Calculated properties

Measurements on unstrained MgSiO3 (phase not stated) find a refractive index of 1.65 (at 589 nm). Within DFT-PBEsol, magnesium metasilicate post-perovskite ((001) in-plane biaxial strain of -1%) is found to have a R at 589 nm of 9.062 %, a refractive index at a wavelength of 589 nm of 1.861, a k at 589 nm of 0.000, a refractive index at a wavelength of 193 nm of 2.104 and a k at 193 nm of 0.135.

Within rev-vdW-DF2, orthorhombic MgCd2SnO4 [Imm2, #44] is found to have a R at 589 nm of 29.18 %, a refractive index at a wavelength of 589 nm of 1.988, a k at 589 nm of 1.516, a refractive index at a wavelength of 193 nm of 1.550 and a k at 193 nm of 1.071.

In the lab, VSi2 (P6222) shows a refractive index of 3.849. orthorhombic vanadium disilicide (VSi2) [Pnma, #62] was studied in DFT-PBEsol, where its R at 589 nm equals 46.05 %, its refractive index at a wavelength of 589 nm equals 4.471, its k at 589 nm equals 1.793, its refractive index at a wavelength of 193 nm equals 1.669 and its k at 193 nm equals 3.805.

Within DFT (r2SCAN), trigonal Sc2Sn3N4 [P-3m1, #164] is found to have a R at 589 nm of 23.50 %, a refractive index at a wavelength of 589 nm of 2.426, a k at 589 nm of 0.974, a refractive index at a wavelength of 193 nm of 1.730 and a k at 193 nm of 2.078.

Within DFT (r2SCAN), tetragonal Nb5Mo3 [P4/mmm, #123] (under 15 GPa pressure) is found to have a R at 589 nm of 60.65 %, a refractive index at a wavelength of 589 nm of 3.465, a k at 589 nm of 3.909, a refractive index at a wavelength of 193 nm of 1.067 and a k at 193 nm of 3.303.

monoclinic ZnCdSbN3 [Cm, #8] was studied in B3PW91, where its R at 589 nm equals 20.15 %, its refractive index at a wavelength of 589 nm equals 2.547, its k at 589 nm equals 0.421, its refractive index at a wavelength of 193 nm equals 2.215 and its k at 193 nm equals 1.089.

Zr4Ru [R-3m] was studied in DFT (LDA), where its R at 589 nm equals 58.85 %, its refractive index at a wavelength of 589 nm equals 3.646, its k at 589 nm equals 3.723, its refractive index at a wavelength of 193 nm equals 0.887 and its k at 193 nm equals 2.315.

Within DFT (r2SCAN), orthorhombic In3Ga3AsSb5 [Pmm2, #25] is found to have a R at 589 nm of 74.45 %, a k at 589 nm of 5.308 and a k at 193 nm of 2.240.

Within DFT (r2SCAN), tetragonal NaCu2AsSe4 [P-42m, #111] is found to have a R at 589 nm of 35.06 %, a refractive index at a wavelength of 589 nm of 2.215, a k at 589 nm of 1.819, a refractive index at a wavelength of 193 nm of 1.714 and a k at 193 nm of 1.579.

Within HSE12s, ScB4N5 [Imm2] is found to have a R at 589 nm of 16.36 %, a refractive index at a wavelength of 589 nm of 2.341, a k at 589 nm of 0.182, a refractive index at a wavelength of 193 nm of 2.849 and a k at 193 nm of 0.561.

orthorhombic tantalum digermanide (TaGe2) [Pnma, #62] was studied in SCAN, where its R at 589 nm equals 41.51 %, its refractive index at a wavelength of 589 nm equals 4.016, its k at 589 nm equals 1.518, its refractive index at a wavelength of 193 nm equals 1.656 and its k at 193 nm equals 3.391.

orthorhombic PdSn [Pnma, #62] was studied in AM05, where its R at 589 nm equals 60.53 %, its refractive index at a wavelength of 589 nm equals 3.149, its k at 589 nm equals 3.834, its refractive index at a wavelength of 193 nm equals 1.227 and its k at 193 nm equals 1.961.

Within DFT-PBEsol, cubic Sc3Sn [Pm-3m, #221] (remark: doubtful: two programs disagree under PBEsol) is found to have a R at 589 nm of 53.70 %, a k at 589 nm of 3.072 and a refractive index at a wavelength of 193 nm of 0.815.

Na2MnSnS4 [I-4] (on the lattice of Na2MnSnSe4) was studied in DD-PBE0, where its R at 589 nm equals 15.36 %, its refractive index at a wavelength of 589 nm equals 2.289, its k at 589 nm equals 0.000, its refractive index at a wavelength of 193 nm equals 2.350 and its k at 193 nm equals 1.135.

As measured, unstrained CdSnAs2 (I-42d) has a refractive index of 3.7 (experimental value quoted from a compilation). chalcopyrite cadmium tin arsenide [I-42d, #122] ((110) in-plane biaxial strain of +1.5%) was studied in WC, where its R at 589 nm equals 37.77 %, its refractive index at a wavelength of 589 nm equals 3.296, its k at 589 nm equals 1.652, its refractive index at a wavelength of 193 nm equals 1.009 and its k at 193 nm equals 2.271.

tetragonal CuTa4W5 [P4/mmm, #123] was studied in DFT-PBEsol, where its R at 589 nm equals 61.74 %, its refractive index at a wavelength of 589 nm equals 2.960, its k at 589 nm equals 3.908, its refractive index at a wavelength of 193 nm equals 1.569 and its k at 193 nm equals 3.219.